Formula, Symmetry, System, experiment, Functional, Remark, Result
CdCl2, R-3m, -, "band gap 6.4 eV (single crystal, near-normal-incidence reflectance)", GW (G0W0 from PBE), -, theoretical minimum vertical band gap 5.594 eV
dreyerite (bismuth orthovanadate), -, under 6 GPa, BiVO4 (I41/amd) at ambient pressure: volume 14.63 Å³/atom (diffraction), DFT-PBEsol, -, volume per atom 14 Å³ per atom
Fe3Ni3AlSb, "Amm2, #38", -1.5% isotropic strain within the (001) plane, -, DFT-PBEsol, -, net magnetization 0.8 μ_B/atom
MnFe2Co4Ni5, "Pmmm, #47", under 8 GPa, -, DFT-PBEsol, -, maximum first-shell Ni–neighbour separation r_max 2.442 Å; volume change -3.538 %
InAl2Sb3, "P3m1, #156", +0.5% axial strain in the [1-100] direction, -, PBE0, -, theoretical electronic band gap 1.7 eV
Ta3AlC2 MAX phase, -, +2% axial strain in the [1-100] direction, -, PET-MAD-S 1.6 (machine-learned potential), -, strain energy per atom 3.038 meV/atom; uniaxial stress (tension positive) 3.878 GPa
MoVTe4, "P-6m2, #187", +1.5% isotropic strain within the (0001) plane, -, DFT (LDA), -, density of electronic states g(E) within roughly 0.2 eV on either side of the Fermi level 0.401 states/eV per atom; spin polarisation in the vicinity of the Fermi level -27.88 %; maximum spin magnetic moment on a single atom 0.724 μ_B
alpha-quartz silicon(IV) oxide, "P3_221, #154", under 5 GPa, SiO2 (P3221) at ambient pressure: volume 12.54 Å³/atom (diffraction), CHGNet 0.3.0+D3(BJ) (machine-learned potential), -, volume per atom 11 Å³ per atom
LiBiV2O7, "C2, #5", -0.8% axial strain in the [001] direction, -, DFT-PBEsol, -, volume per atom 14 Å³ per atom
Li2EuSi6O14, "C2, #5", -, -, PBE+U, -, ΔEf -3.1 eV/atom
Ga4Se3S, P3m1, -, -, PET-MAD-S 1.6+D3(BJ) (machine-learned potential), -, bulk modulus B0 36 GPa
Pb2TiRuO6, "P4/mmm, #123", -, -, DFT-r2SCAN, doubtful, volume per atom 12 Å³ per atom